{"compound": "Pb2 S2 Se1 Sn2 Te1", "space_group": "Cm", "method": "LDA", "remark": "doubtful: it includes the strain energy of another functional's geometry", "formation energy referenced to the Cm phases of Pb₂Sn₂S₃Te and Pb₂Sn₂Se₃Te [meV/atom]": -1.483}
{"compound": "Cu1 La1 Sr2", "space_group": "P4mm", "system": "lattice fixed to that of Ca₂LaCu", "method": "r2SCAN", "mean NN distance [Å]": 3.210, "Sr-site bond distance averaged over the first neighbor shell [Å]": 3.787}
{"compound": "alpha-ZnP₂", "system": "uniaxial [001] strain of -0.75%", "method": "HISS", "calculated direct gap E_g,dir [eV]": 2.536, "lab value": "unstrained ZnP2 (P41212): smallest direct gap = 2.46 eV (optical spectra)"}
{"compound": "In1 S1 Te1 Y1", "space_group": "R3m", "method": "rMGGAC", "hole effective mass (harmonic mean over directions) [m_e]": 0.336}
{"compound": "As3 Ga1 In3 N1", "space_group": "Amm2", "method": "HSE06", "calculated energy band gap [eV]": 0.00}
{"compound": "Hg3 Se1 Te3 Zn1", "space_group": "Pmm2", "system": "+1.6% equibiaxial strain in (001)", "method": "HISS", "volume per atom [Å^3/atom]": 31.8}
{"compound": "Pt4GaGe", "space_group": "P4/mmm", "method": "r2SCAN", "product of resistivity and electron mean free path along the c direction [10⁻¹⁶ Ω m²]": 17.94}
{"compound": "Co4 Ni1 Pd3", "space_group": "C222", "method": "PET-OMat-S (machine-learned potential)", "lowest optical phonon frequency at Γ (imaginary shown as negative) [cm-1]": 68.75}
{"compound": "Ag1 Au5 Zn1", "space_group": "P4/mmm", "method": "HISS+SOC", "calculated energy band gap [eV]": 0.00}
{"compound": "FeAu2Cu", "space_group": "P4/mmm", "method": "PBEsol", "compression modulus [GPa]": 173}
{"compound": "As3 Ga5 N2", "space_group": "R3m", "system": "under 6 GPa", "method": "MACE-MPA-0 (machine-learned potential)", "lowest optical phonon frequency at Γ (imaginary shown as negative) [cm-1]": 38.24}
{"compound": "As3 Ga1 In4 Sb2", "space_group": "R3m", "system": "under 3 GPa", "method": "HSE12s", "calculated energy band gap [eV]": 0.00}
{"compound": "Au1 Ca1 Hg3", "space_group": "I4mm", "method": "r2SCAN", "enthalpy of formation [eV/atom]": -0.34}
{"compound": "Rh5 Ru1", "space_group": "P4/mmm", "method": "MS-PBEl", "enthalpy of formation [eV/atom]": 0.01}
{"compound": "Ge4 Se1 Sn2 Te5", "space_group": "P3m1", "method": "MACE-MPA-0 (machine-learned potential)", "volume per atom [Å^3/atom]": 29.3}
{"compound": "Al2HF5", "space_group": "C2", "method": "r2SCAN", "S-wave velocity of the polycrystalline material [km/s]": 4.631, "Debye temperature (elastic) [K]": 685.1}
{"compound": "Pb5STe4", "space_group": "R3m", "method": "MACE-MPA-0 (machine-learned potential)", "remark": "doubtful: it relaxed to a cell whose proportions differ from the given one's by over 8%", "enthalpy of formation [eV/atom]": -0.28}
{"compound": "MgCuF4", "space_group": "P21/c", "method": "r2SCAN", "volume per atom [Å^3/atom]": 11.1}
{"compound": "CdAlInS4", "space_group": "I-4", "method": "N12-SX", "highest zone-center phonon frequency of the computed cell [cm-1]": 452.8, "formation energy referenced to the I4/m phases of CdIn₂S₄ and CdAl₂S₄ [meV/atom]": 4.248}
{"compound": "Pb3SiGe4", "space_group": "R3m", "system": "on the lattice of Sn3SiGe4", "method": "HLE17", "density of states N(E) averaged over approximately E_F ± 0.2 eV [states/eV per atom]": 0.206}
{"compound": "Bi1 Ge1 In1 S1", "space_group": "P3m1", "method": "r²SCAN+D3(BJ)", "enthalpy of formation [eV/atom]": -0.27}
{"compound": "Ti6Ni4InGa", "space_group": "I4/mmm", "method": "LDA", "remark": "doubtful: it includes the strain energy of another functional's geometry", "enthalpy of formation [eV/atom]": -0.36}
{"compound": "Au2CdGeS3Se", "space_group": "Cm", "method": "HSE06", "remark": "without LO-TO splitting", "highest optical phonon frequency at Γ [cm-1]": 392}
{"compound": "WRuCo2", "space_group": "P4/mmm", "method": "LDA (VWN)", "density of states N(E) averaged over approximately E_F ± 0.2 eV [states/eV per atom]": 0.850, "mean carrier speed at the Fermi energy [10⁵ m/s]": 3.117}
{"compound": "Cu2 Hg1 S1 Se3 Ti1", "space_group": "Cm", "system": "shear strain of +3% between the [001] and [010] directions", "method": "HISS+SOC", "calculated energy band gap [eV]": 1.40}
{"compound": "ilmenite-type CaPbO3", "space_group": "R-3", "method": "HSE06", "volume per atom [Å^3/atom]": 14.4}
{"compound": "Pb7 Sn3", "space_group": "C2/m", "method": "PBEsol", "volume per atom [Å^3/atom]": 29.0}
{"compound": "Cl4 Ga3 O4 Tl1", "space_group": "Fmm2", "method": "r²SCAN+D3(BJ)", "remark": "doubtful: the cell and its end members may not have kept one structure", "formation energy referenced to the Pmmn phases of TlOCl and GaOCl [meV/atom]": 35.10}
{"compound": "As3 Ga3 In1 Sb1", "space_group": "Amm2", "method": "PBEsol", "lowest optical phonon frequency at Γ (imaginary shown as negative) [cm-1]": 44.38}
{"compound": "Al4 Ta1 Ti1", "space_group": "Amm2", "method": "LDA", "density of states N(E) averaged over approximately E_F ± 0.2 eV [states/eV per atom]": 0.413}
{"compound": "Cs2Sr2PAs", "space_group": "P4mm", "method": "PET-OMAD-S (machine-learned potential)", "volume per atom [Å^3/atom]": 38.6}
{"compound": "Al1 As3 B1 Ga1 In1 N1", "space_group": "P1", "method": "optB88-vdW", "remark": "doubtful: it includes the strain energy of another functional's geometry", "enthalpy of formation [eV/atom]": -0.23}